First-principles data

Crystal, Symmetry, System, measured, Theory, Remark, Result
orthorhombic YScTi₂V₂Ir₄, C222, -, -, r2SCAN+SOC, -, density of states within about 0.4 eV of the Fermi level 0.729 states/eV per atom
cubic Ra₂PbTeO₆, Fm3̄m, -, -, GGA-PBEsol, -, electron effective mass 0.35 electron masses
cubic Cd₆SnO₈, Fm3̄m, -, -, SevenNet-l3i5 (machine-learned potential), -, bulk modulus 112 GPa
rhombohedral CsLi₂BiBr₆, R3̄, "nickel substitutional on lithium, sublattice concentration 1/6", -, PET-OMat-S (machine-learned potential), -, substitution energy 3.4 eV
(112̄0) rhombohedral V₆Mo surface, R3̄, 16.7 Å thick, -, r2SCAN meta-GGA, -, surface energy 3.1 J/m²
Pd4Au2Cu5, C2/m, "(100) surface, 19.2 Å film", -, GGA-PBEsol, doubtful, density of states within about 0.2 eV of the Fermi level 0.347 states/eV per atom
PtNiZn3, C2/c, "(001) surface, 8.6 Å film", -, vdW-DF3-opt2, doubtful: it includes the strain energy of another functional's geometry, surface energy 1.4 J/m²
(001) cubic PdBiSe surface, P2₁3, 12.8 Å thick, -, r2SCAN meta-GGA, -, work function 4.6 eV
MgPt2Si2, C2/m, "(010) surface, 10.3 Å film", -, HSE06 hybrid DFT, doubtful: it includes the strain energy of another functional's geometry, surface energy 2.1 J/m²
tetragonal Ru₅GeSi₄, P4/mmm, -, -, PET-OMAD-S (machine-learned potential), -, lowest optical phonon at the zone centre (negative if imaginary) 61.17 cm⁻¹
orthorhombic Sc₇AlN₈, Pmmm, "oxygen substitutional on nitrogen (site 1 of 4), sublattice concentration 1/16", -, GGA-PBEsol, -, substitution energy -3.1 eV
monoclinic Hg₂Zn₃SeTe₄, Cm, "antimony substitutional on tellurium (site 3 of 4), sublattice concentration 1/12", -, r2SCAN meta-GGA, -, substitution energy 1.3 eV
Ti2CuAl3, P63/mmc, -, -, r2SCAN meta-GGA, -, magnetic moment 0.3 μB per atom
V2MoRuCN, C2, -, -, SevenNet-l3i5 (machine-learned potential), -, volume 11 Å³ per atom
triclinic Pb₈Sn₂S₅Se₅, P1̄, "indium substitutional on tin, sublattice concentration 1/4", -, PET-OMat-S (machine-learned potential), -, substitution energy 0.2 eV
AgAl7, P4/mmm, "neutral Al vacancy (site 1 of 4), 32-atom cell, Al-rich", -, r2SCAN meta-GGA, doubtful, formation energy 0.8 eV
L10 AuCu, P4/mmm, "Be substituting for Cu, 1 in 16", -, r2SCAN meta-GGA, -, lattice constant a 2.919 Å; lattice constant c 3.385 Å; mean distance from the doped site to its 12 nearest neighbours 2.725 Å; change in volume per atom -0.676 %
tetragonal MnFeHfSi₂, I4̄m2, -, -, GGA-PBEsol, -, calculated band gap 0.0 eV
trigonal TiP₂O₆F₂, P3̄, -, -, rVV10, -, bulk modulus 30 GPa
orthorhombic AgCu₂In₄, Fmm2, -, -, r2SCAN meta-GGA, -, lattice constant a 4.394 Å; lattice constant b 4.395 Å; lattice constant c 28.69 Å; density 8.323 g/cm³; mean distance to the nearest neighbour 2.812 Å; mean distance from In to its 12 nearest neighbours 3.151 Å
chalcopyrite CGSe, I4̄2d, "sodium substitutional on copper, sublattice concentration 1/8", -, GGA-PBEsol, -, substitution energy -0.8 eV
orthorhombic LaTaN₂O, Pmc2₁, "phosphorus substitutional on nitrogen (6-fold site), sublattice concentration 1/16", "undoped LaTaN2O (monoclinic perovskite, C2/m): band gap 1.95 eV (powder, UV-vis diffuse reflectance)", r2SCAN+D3(BJ), -, calculated widest gap near the Fermi level 1.296 eV; calculated gap between filled and empty levels 1.296 eV
Sr2MnCu3As4, P-4m2, "Au substituting for Cu (5-fold site), 16.7% Au", -, r2SCAN meta-GGA, not the ground state, lattice constant a 4.371 Å; lattice constant c 10.37 Å; mean distance from the doped site to its 5 nearest neighbours 2.669 Å; change in volume per atom 2.529 %
YCuS2, Pnma, "(100) surface, 13.3 Å film", -, SOGGA, -, electron affinity 3.6 eV